First-principles data

Crystal & Space group & Case & Method & Remark & EA [eV] & expt. \\
\hline
La₂OSe₂(110) surface & Cmc2₁ & 16.1 Å thick & HISS & - & 3.19 & - \\
Cd4HgS4Se & Cm & (010) surface, 6.2 Å film & r2SCAN & - & 4.11 & - \\
KNaMoO₂F₄(100) surface & P4/nmm & 12.0 Å thick & HISS & doubtful: the cells may differ in a second way, such as a distortion that only some of them made, so their differences needn't come from the stated change & 3.50 & - \\
Be2HgZnTe4 & P3m1 & (11-20) surface, 10.4 Å film & HSE06 & - & 3.31 & - \\
CsLiSeO₄(110) surface & F4̄3m & 14.4 Å thick & r2SCAN+rVV10 & - & 2.58 & - \\
rhombohedral bismuth telluride & - & nanosheet, 2-layer slab & r2SCAN+rVV10 & - & 4.41 & Bi2Te3 (R-3m): electron affinity = 5.2 eV \\
CaAg₂S₂(112̄0) surface & P3̄m1 & 8.3 Å thick & LDA & - & 4.16 & - \\
Ga₂Al₂BAs₅(112̄0) surface & R3m & 7.8 Å thick & r2SCAN+rVV10 & - & 4.18 & - \\
Na₂HfI₆ & R3̄ & nanosheet, 3-layer slab & r2SCAN & - & 4.01 & - \\
K₃Na₃Bi₂(112̄0) surface & P3m1 & 11.3 Å thick & HSE06 & - & 2.64 & - \\
Cs₄HgP₂(112̄0) surface & R3̄m & 15.3 Å thick & PBEsol & - & 1.80 & - \\
MgPtO₃(112̄0) surface & R3c & 7.7 Å thick & r2SCAN & - & 6.13 & - \\
RbLiBr₂(001) surface & Immm & 7.7 Å thick & r2SCAN+rVV10 & - & 1.90 & - \\
InGa₃PAs₃(010) surface & P1 & 4.0 Å thick & HSEsol & - & 3.46 & - \\
CdZn₂STe₂(100) surface & I4̄m2 & 4.2 Å thick & HSE06 & - & 3.14 & - \\
W₂SeTe₃ & Pmc2₁ & nanosheet, 3-layer slab & TASK & doubtful & 3.14 & - \\
AgGaO2 & Pna21 & (010) surface, 14.2 Å film & EV93 & - & 4.59 & - \\
Tl₂HgSiSe₄(100) surface & I4̄2m & 11.9 Å thick & SG4 & - & 4.35 & - \\
RbLiGeF₆(112̄0) surface & P312 & 7.8 Å thick & r2SCAN & - & 3.13 & - \\
Ga₄BP₄Sb(112̄0) surface & R3m & 3.8 Å thick & LDA & - & 4.15 & - \\
inverse perovskite Ba₃SiO(001) surface & - & 11.1 Å thick & HSE06 & - & 1.42 & - \\
InAlBP3 & P3m1 & (11-20) surface, 7.4 Å film & PBEsol & - & 4.48 & - \\
Bi2Se2Te & Immm & (100) surface, 10.6 Å film & r2SCAN+rVV10 & - & 4.61 & - \\
K₂HgTe₂(010) surface & C2/m & 7.0 Å thick & r2SCAN & - & 2.73 & - \\
Li₄CuNBr₂(100) surface & Immm & 5.5 Å thick & HISS+SOC & - & 3.19 & - \\
CuAsO₂ & - & nanosheet & PBEsol & - & 2.54 & - \\
HfSe₂ (hafnium diselenide) & - & Te on the Se site in a sheet, 1/32 substitution & LDA & - & 5.20 & - \\
SrCF(010) surface & C2/m & 8.1 Å thick & LDA & - & 1.47 & - \\
Li₂O (lithium oxide) & P4₂/mnm & (110) slab, 12.1 Å thick & HISS & - & 0.72 & - \\
CdS & R3m & (11-20) surface, 10.3 Å film & GAM & - & 4.13 & CdS (P63mc): electron affinity = 4.8 eV (single crystal, photoemission) \\
Sn₅SSe₄(100) surface & C2/m & 12.1 Å thick & LDA & - & 4.26 & - \\
GeP & R3m & sheet, 1 layer & HSE12 & - & 3.99 & - \\